3C-SiC (F-43m)
functional: PBE+D3
remark: doubtful: it includes the strain energy of another functional's geometry
formation energy from the elements: -0.3 eV/atom
measured: formation enthalpy -62.7 kJ/mol (3C, 298 K)

tetragonal GeBi₂Te₄ (I-4m2)
functional: DFT (LDA)
formation energy from the elements: 0.0 eV/atom
measured: GeBi2Te4 (alloy, R-3m): formation enthalpy -114 kJ/mol (quantitative DTA)

orthorhombic InGaAlAs₃ (1 0 0) (Imm2), thickness t = 6.2 Å
functional: DFT-PBE
surface energy per unit area: 0.6 J m⁻²

monoclinic Co₂PtPdSi₄ (Pm), neutral Pt on the Co site (Pt_Co) (next to 2 Co, 2 Pd and 6 Si), 32 atoms per supercell
functional: DFT-r2SCAN
density of states N(E) averaged over approximately EF ± 0.4 eV: 0.221 states/eV per atom

orthorhombic Al₂GaAs₃ (Imm2)
functional: RPBE
calculated energy gap: 1.6 eV

orthorhombic ScNbSi₂ (1 0 0) (Pmn2₁), thickness t = 3.7 Å
functional: PET-OMat-S (machine-learned potential)
surface energy per unit area: 1.7 J m⁻²

monoclinic Ba₂Bi₂O₂Se₃ (C2/m)
functional: DFT-PBEsol
calculated lowest direct bandgap: 1.336 eV

Li4Ag2InBi (R3m), neutral Li-on-Ag antisite (next to 1 Bi, 3 In and 10 Li), 32-atom cell
functional: revPBE+D3(BJ)
density of states N(E) averaged over approximately EF ± 0.4 eV: 0.257 states/eV per atom

cubic Cu₃PtAl₁₂ (Im-3m)
functional: EAM (force field)
transverse sound velocity vt of the polycrystalline aggregate: 2.972 km s⁻¹
Debye temperature ΘD from the average sound velocity: 396.6 K

orthorhombic Ti₂ZnSi (1 1 0) (Pmmm), thickness t = 8.9 Å
functional: DFT (LDA)
density of states N(E) averaged over approximately EF ± 0.2 eV: 1.028 states/eV per atom

HfSnS2Se2 (P2/m), sheet, 1 layer
functional: r2SCAN+D3(BJ)
ionization potential: 6.5 eV

orthorhombic Mn₂GaAl (1 1 0) (Pmmm), thickness t = 8.7 Å
functional: DFT-r2SCAN
net magnetization: 1.6 μB/atom